[DFT (r2SCAN)] Cr3MnB2 (Fdd2): density = 6.90 g/cm³, energy above the lowest-energy combination of other phases = 64 meV/atom, cohesive energy of the solid = 4.58 eV/atom, total DOS at the Fermi energy = 0.64 per eV per atom
[DFT (r2SCAN)] Mg2Mn4Fe5Ge9 (Cmm2): density = 7.00 g/cm³, energy above the lowest-energy combination of other phases = 79 meV/atom, cohesive energy of the solid = 3.80 eV/atom, total DOS at the Fermi energy = 0.29 per eV per atom
[DD-r2SCANH] CaAl2SiO6 (P2_1/c): calculated band gap = 8.78 eV
[DFT (r2SCAN)] WRe2B (Pnma), spin-paired calculation: K0 = 373 GPa
[hybrid DFT (HSE06)] kyawthuite (bismuth antimonate): calculated Eg (direct) = 4.42 eV
[DFT (r2SCAN)] ZrFePo (F-43m): total magnetic moment per atom = 0.00 μB/atom
[DFT (r2SCAN)] ScCrB4 (Cmmm): atomic volume = 9.0 Å³ per atom
[DFT (r2SCAN)] Tl3Bi2Mn2Cl13 (P1): heat of formation = -1.30 eV/atom
[DFT (PBE)] Na3Fe2SbO6 (C2/m): atomic volume = 11.7 Å³ per atom; vs measured: volume = 11.28 Å³/atom (298 K, diffraction)
[DFT (r2SCAN)] ScCuSi (Pnma): elastic shear modulus = 68 GPa, Young's modulus = 172 GPa
[DFT (r2SCAN)] AgRe2O8 (P-1): calculated band gap = 0.83 eV
[r2SCAN+U] NiMnO2 (R-3m): frozen-geometry energy gain of ferromagnetic over antiparallel order = -97.3 meV per magnetic atom, change in the magnetic energy difference (antiparallel minus parallel) per 1% volume increase = 3.53 meV per magnetic atom, relative volume excess of the ferromagnetic state over the antiparallel spin state = 1.46 %, ferromagnetic moment size normalised to that in the antiparallel configuration = 1.02, percentage loss of antiferromagnetic stabilisation energy (vs FM) under 1% tensile volumetric strain = 3.6 %, AFM stabilization energy relative to FM order at identical geometry = 97 meV per magnetic atom
[DFT (r2SCAN)] LiMn2O3(OH)3 (Cm): density = 3.66 g/cm³, cohesive energy of the solid = 4.38 eV/atom
[RPBE against the same mixture] K2PtP2 (Cmcm), compare: mixture: E_RPBE(compound) − E_RPBE(competing-phase mixture) = -6 meV/atom
[DFT (r2SCAN)] LuTiVB6 (P6/mmm): density = 6.95 g/cm³, cohesive energy of the solid = 6.54 eV/atom, total DOS at the Fermi energy = 0.19 per eV per atom
[hybrid DFT (HSE06)] ordered GeSe0.5S1.5 (P222_1): calculated band gap = 3.17 eV
[r2SCAN+D4] lithium gallium telluride (P4_12_12): heat of formation = -0.68 eV/atom
[DFT (r2SCAN)] NaFeS2 (P1): total magnetic moment per atom = 0.00 μB/atom
[r2SCAN+U] Li5Mo6O12 (P-1): heat of formation = -2.02 eV/atom
[r2SCAN+rVV10] HeAlF3 (Pm-3m): heat of formation = -3.10 eV/atom
[r2SCAN+rVV10] LaNBr (C2/m): atomic volume = 23.6 Å³ per atom
[HSEsol] SrZn2P2 (P-3m1): calculated band gap = 1.38 eV; vs measured: optical gap = 1.7 eV (an indirect gap, at an unstated temperature, from a diffuse-reflectance Tauc plot, on a powder)
[DFT (r2SCAN)] HfTa2Os2B2 (Cmmm): density = 16.83 g/cm³, cohesive energy of the solid = 7.97 eV/atom, total DOS at the Fermi energy = 0.368 per eV per atom
[HSE06+D3] CsLa2I4Br (I4/mcm): heat of formation = -1.74 eV/atom